Computed values

1. SnAlF5 [Immm]: DFT (r2SCAN) formation energy -3.2 eV per atom
2. hexagonal CoNiPd2 [P-6m2, hexagonal]: SOGGA volume 13 Å³ per atom
3. C14H20MnN2S10 [P-1]: HSE06+D3(BJ) bulk modulus 11 GPa
4. tetragonal Ti2Zr2O [P4/mmm, tetragonal], on the lattice of Hf2Zr2O: DFT (r2SCAN) elastic constant C33 112.2 GPa, elastic constant C44 74.92 GPa, Poisson's ratio (Hill average) 0.238, longitudinal speed of sound in a polycrystal 5.743 km/s, transverse speed of sound in a polycrystal 3.369 km/s, elastic Debye temperature 420.8 K
5. tetragonal Mg8Ag6AlSn [I4/mmm, tetragonal]: DFT (PBEsol) volume 19 Å³ per atom
6. orthorhombic carbon dioxide [Pnma, orthorhombic], at 2 GPa: PBEsol+D3(BJ) volume 12 Å³ per atom [expt.: CO2 (Pa-3) at ambient pressure: volume = 14.82 Å³/atom (150 K, diffraction)]
7. monoclinic VSCl [C2/m, monoclinic]: PBEsol+DMFT largest lasting moment of a d shell in the paramagnet 0.756 μB, largest instantaneous moment of a d shell 1.920 μB, mass enhancement of the quasiparticles 1.958
8. tetragonal CaV2In4 [I4/mmm, tetragonal], on the lattice of CaTi2In4: DFT-LDA net magnetic moment 0.1 μB per atom
9. tetragonal SrMoS4 [I4_1/amd, tetragonal], +4.5% biaxial strain in the (001) plane, other dimensions held: M06-SX theoretical smallest direct gap 2.348 eV
10. Se [C2221], -3% uniaxial strain along [010], other dimensions held: HSE12 theoretical band gap 1.7 eV [expt.: unstrained Se (P3121): band gap = 1.8 eV (298 K)]
11. orthorhombic Ta3CoPd2Ge3 [Amm2, orthorhombic]: MACE-MPA-0 (machine-learned potential) volume 15 Å³ per atom
12. orthorhombic Ga4GeSb2Te [Fmm2, orthorhombic], Fmm2 order: hybrid DFT (HSE06) theoretical band gap 0.7 eV
13. cubic W4GaTe4Se4 [F-43m, cubic]: SevenNet-0 (machine-learned potential) formation energy -0.4 eV per atom
14. AgSn2InTe4 [P2/m], -1.5% biaxial strain in the (100) plane: hybrid DFT (HSE06) theoretical band gap 0.0 eV
15. Y4Co3Zn [Pmm2], -1% biaxial strain in the (010) plane: DFT (r2SCAN) (remark: doubtful: it relaxed to a cell whose proportions differ from the given one's by over 8%) net magnetic moment 0.2 μB per atom
16. rhombohedral Mg2Cd5Se2Te5 [R3m, rhombohedral]: DFT (r2SCAN) mean electron effective mass 0.14 electron masses
17. trigonal Na2SrSe2 [P-3m1, trigonal]: HSE03 theoretical smallest direct gap 3.188 eV, hole mass (harmonic mean over directions) 1.303 m_e
18. trigonal ScInPbBr6 [P312, trigonal]: hybrid DFT (HSE06) theoretical band gap 3.3 eV
19. tetragonal YScPt2 [P4/mmm, tetragonal]: SCAN+rVV10 formation energy -1.4 eV per atom
20. rhombohedral Ba3ZnO4 [R-3c, rhombohedral]: DFT (PBEsol) lowest optical phonon at the zone centre (negative if imaginary) 59.85 cm⁻¹
21. tetragonal LiHg2AlSe4 [I-4, tetragonal]: hybrid DFT (HSE06) theoretical smallest direct gap 1.831 eV, shear modulus (Hill average) 18.21 GPa, Young's modulus (Hill average) 48.04 GPa, elastic constant C11 59.63 GPa, elastic constant C12 38.21 GPa, elastic constant C13 35.98 GPa
22. triclinic C4H12Br6O4Ta2 [P-1, triclinic], -4.5% biaxial strain in the (001) plane, other dimensions held: rVV10 theoretical band gap 2.3 eV
23. tetragonal UPd2Si2 [I4/mmm, tetragonal], +3.6% biaxial strain in the (001) plane: DFT-LDA volume 17 Å³ per atom [expt.: unstrained UPd2Si2 (I4/mmm): volume = 17.67 Å³/atom (diffraction)]
24. wurtzite manganese sulfide, at 1.5 GPa: PBEsol+DMFT (remark: not the ground state) largest lasting moment of a d shell in the paramagnet 4.416 μB, largest instantaneous moment of a d shell 4.468 μB